DFT results

[vdW-DF-C09] HgZn₂O₃ in R3: volume per atom = 13.5 Å3/atom
[r²SCAN] GeHf₅N₈ in I4̄: mean high-frequency relative permittivity = 7.637, isotropically averaged refractive index n(λ → ∞) = 2.764
[PET-OMat-S (machine-learned potential)] Al₄TeSe₂S in Cm: wavenumber of the lowest-lying optical phonon at the Brillouin zone centre (negative if imaginary) = -117.5 1/cm
[r²SCAN] ordered Ge₀.₂₅Si₀.₇₅O₂ in C2, (001) in-plane biaxial strain of +2%, no out-of-plane cell relaxation: harmonic mean of the directional hole effective masses = 2.335 m_0
[MACE-MPA-0 (machine-learned potential)] Al₅InAs₆ in Cm: enthalpy of formation = -0.43 eV atom⁻¹
[MACE-MPA-0+D3(BJ) (machine-learned potential)] MgZnAl₄O₈ in F4̄3m: compression modulus = 204 GPa
[PW91] CsCl-type ruthenium monosilicide: volume per atom = 12.8 Å3/atom
[r²SCAN+D3(BJ)] NbPtS₂Se₂ in P3m1: crystal density = 6.856 g/cm^3, average distance from each atom to its closest neighbor = 2.477 Å, a = 3.533 Å, c-axis length = 11.43 Å, mean distance d_avg of the 6 nearest atoms from the Nb site = 2.556 Å
[PBEsol] L12 Pt₃Ga, +1.5% strain applied along the [111] axis: a = 3.898 Å, crystal density = 18.37 g/cm^3, average distance from each atom to its closest neighbor = 2.738 Å, shortest center-to-vertex distance in the Ga coordination polyhedron = 2.738 Å, longest Ga–neighbour distance in the first coordination sphere = 2.774 Å, ⟨ε_⊥⟩ = -0.428 % [measured: unstrained Pt3Ga (L1_2, Pm-3m): a = 3.893 Å]
[PBEsol0] ordered CsI₀.₅Br₀.₅ in Fm3̄m, (001) in-plane biaxial strain of +1.6%, no out-of-plane cell relaxation: calculated direct band gap = 5.697 eV
[RPBE] BaPbSn₂O₆ in Pmm2 (remark: doubtful: it includes the strain energy of another functional's geometry): enthalpy of formation = -1.65 eV atom⁻¹
[PBE] K3Cd2Cl7 in I4/mmm, -0.75% biaxial strain in the (100) plane: strain energy = 0.731 meV atom⁻¹, direction-averaged in-plane stress σ_ip (positive for tension) = -0.377 GPa
[PBE] In6PAs4Sb in Pm, -2% biaxial strain in the (001) plane: volume per atom = 29.3 Å3/atom
[PBE] Ga₂AlInAs₃Sb in Pmm2, (010) in-plane biaxial strain of -4.5%, no out-of-plane cell relaxation: average DOS within approximately ±0.2 eV of the Fermi level = 0.034 states/eV per atom
[PBE] YScAl₂O₆ in P3̄m1: a = 3.359 Å, c-axis length = 11.56 Å, crystal density = 4.170 g/cm^3, average distance from each atom to its closest neighbor = 1.937 Å, shortest center-to-vertex distance in the Al coordination polyhedron = 1.845 Å, longest Al–neighbour distance in the first coordination sphere = 1.939 Å
[PBEsol] CuBiOTe in P4/nmm, +0.5% biaxial strain in the (001) plane (remark: doubtful): average DOS within approximately ±0.2 eV of the Fermi level = 0.105 states/eV per atom
[PBEsol] ZrTi₂ in P6/mmm, +1% equibiaxial strain in (0001): out-of-plane strain normal to (0001) = -0.631 %
[PBEsol] Th₃B₂C₃ in P2/m, -1% strain applied along the [001] axis: average DOS within approximately ±0.2 eV of the Fermi level = 0.375 states/eV per atom, strain energy = 1.710 meV atom⁻¹, tension-positive uniaxial stress = -3.546 GPa
[GFN1-xTB (tight binding)] HfTi₅N₆ in P2/m, -2.4% equibiaxial strain in (001): volume per atom = 9.0 Å3/atom
[LDA] ZrPtNi2Si4 in Pm (remark: doubtful: it includes the strain energy of another functional's geometry): enthalpy of formation = -0.54 eV atom⁻¹
[RPBE] HfNbCN in P2/m: average DOS within approximately ±0.4 eV of the Fermi level = 0.324 states/eV per atom
[PBEsol] Mg₂CdZn₅O₈ in Cm: enthalpy of formation = -1.72 eV atom⁻¹
[r²SCAN] chalcopyrite silver aluminium selenide, -4.5% equibiaxial strain in (100) (remark: without LO-TO splitting): maximum zone-center phonon frequency (no LO-TO splitting) = 379 1/cm
[PBEsol] In₂Ga₅P₂Sb₅ in Cm, in the unit cell of In₂Ga₅As₂Sb₅: calculated band gap = 0.00 eV
[PBE] Ge₂C in Fd3̄m: shear modulus (VRH average) = 28.13 GPa, E_Hill = 72.97 GPa, C11 = 96.28 GPa, C12 = 41.66 GPa, C44 = 28.70 GPa
[PBE+D2] Ge₂PBr, freestanding sheet, both in-plane lattice constants changed by +2%: E_vac − E_VBM = 5.45 eV
[PBE] MgCuPCl in Pmm2, 3 GPa: average DOS within approximately ±0.2 eV of the Fermi level = 0.234 states/eV per atom, mean magnitude of the group velocity on the Fermi surface = 4.831 10⁵ m/s
[PBE] BaBPF10 in P-62m, +1.5% biaxial strain in the (0001) plane: conduction-band effective mass = 0.71 m_0
[PBE] cadmium sulphide (CdS) in P6₃mc (remark: doubtful): total (electronic + ionic) dielectric constant = 10.3 [measured: CdS (hexagonal, P63mc): static permittivity = 8.9 (single crystal)]
[LDA] SrCaC₂O₆ in Pmc2₁, +0.75% equibiaxial strain in (001) (remark: doubtful): harmonic mean of the directional hole effective masses = 3.640 m_0
[PBEsol] ordered W₀.₂₅Mo₀.₇₅ in P2/m: average DOS within approximately ±0.4 eV of the Fermi level = 0.611 states/eV per atom
[PBE] InPS₄ in I4̄, -2% equibiaxial strain in (001): volume per atom = 25.6 Å3/atom [measured: unstrained InPS4 (I-4): volume = 23.87 Å³/atom (diffraction)]